At the r2SCAN level, Sn3Si4C3 [#160] (remark: doubtful: the k-mesh, or the interpolation on it, may be too coarse) shows a lowest Γ-point phonon frequency excluding acoustic modes (imaginary reported as negative) of 42.54 cm^-1. As measured, unstrained PbHfO3 (perovskite, Pbam) has a band gap of 3.4 eV (optical measurement). According to LDA (VWN), lead hafnium oxide (PbHfO3) [#160] ((0001) in-plane biaxial strain of -2.25%, no out-of-plane cell relaxation) has a theoretical Eg^dir of 2.925 eV.